Co3PtRh (space group R3m); MACE-MPA-0 (machine-learned potential); volume: 12.9 Å³ per atom
InO (space group I4/mmm); BLYP; volume: 20.2 Å³ per atom
HfS4Sn (space group P21/m); rev-vdW-DF2; volume: 22.7 Å³ per atom
GeInLa6Pb (space group P-6); hybrid DFT (HSE06); volume: 32.8 Å³ per atom
AlAsGaIn3Sb4 (space group Pm); PET-OMat-S+D3(BJ) (machine-learned potential); volume: 31.2 Å³ per atom
Li2Lu3NaRh3Sb3 (space group Imm2); DFT (PBEsol); volume: 17.5 Å³ per atom
BiIn2SbZr12 (space group Fm-3); DFT (r2SCAN); volume: 22.6 Å³ per atom
AsCdGeP (space group Cc); DFT (PBEsol); volume: 23.5 Å³ per atom
CdHgSe5Te3Zn6 (space group Cm); Stillinger-Weber (force field); volume: 26.1 Å³ per atom
In3O6V (space group R3); DFT (r2SCAN); volume: 12.1 Å³ per atom
AlIn3AsSb3 (space group Cm); OFR2; volume: 31.2 Å³ per atom
C3Cr2Y2 (space group C2/m); MACE-MPA-0 (machine-learned potential); volume: 13.4 Å³ per atom
wurtzite GaP; PET-OMAD-S+D3(BJ) (machine-learned potential); volume: 19.5 Å³ per atom [experimental value: GaP (F-43m): volume 20.24 Å³/atom (diffraction)]
NaAg3ZrSe2S2 (space group Cmm2); BLYP; volume: 29.2 Å³ per atom
CdHg2Te5Zn2 (space group I-4m2); DFT (r2SCAN); volume: 32.5 Å³ per atom
Zr8Sn (space group I4/mmm); DFT (PBEsol); volume: 22.0 Å³ per atom
GeMnSi (space group Fmm2); DFT (r2SCAN); volume: 12.6 Å³ per atom
CuSc6Se2 (space group P-62m); MACE-MPA-0 (machine-learned potential); volume: 19.8 Å³ per atom
Al3CoTa2 (space group P63/mmc); EAM (force field) (remark: doubtful: it relaxed to a cell whose proportions differ from the given one's by over 8%); volume: 16.0 Å³ per atom
AlCo2Fe (space group I4/mmm); DFT (r2SCAN); volume: 11.3 Å³ per atom
AlPt2Sc3 (space group Immm); DFT (r2SCAN); volume: 18.9 Å³ per atom
CoTi4 (space group I4/m); MEAM (force field) (remark: doubtful: it relaxed to a cell whose proportions differ from the given one's by over 8%); volume: 15.4 Å³ per atom
Pd3PtSe4Te4 (space group Cm); rev-vdW-DF2; volume: 22.4 Å³ per atom
B2Ba2N6PbSr3 (space group I4mm); DFT (r2SCAN); volume: 19.0 Å³ per atom
Ce3Rh2 (space group R-3); MACE-MPA-0 (machine-learned potential); volume: 23.9 Å³ per atom
BaCu2Sb2 (space group P4/nmm); DFT (r2SCAN); volume: 23.6 Å³ per atom
Ag2AuIn (space group I4/mmm); PET-OMat-S (machine-learned potential); volume: 18.9 Å³ per atom
Au3Cu2 (space group I4/mmm); DFT (PBEsol); volume: 14.8 Å³ per atom
CrCo5 (space group Pm); DFT (PBEsol) (remark: doubtful: it relaxed to a cell whose proportions differ from the given one's by over 8%); volume: 10.3 Å³ per atom
Cl4Cu2KLi (space group I222); MACE-MPA-0+D3(BJ) (machine-learned potential); volume: 23.1 Å³ per atom
SnSiGe2Se8 (space group C2); hybrid DFT (HSE06); volume: 29.4 Å³ per atom
HgPb2Sr4 (space group R-3m); PET-MAD-S 1.6 (machine-learned potential); volume: 37.7 Å³ per atom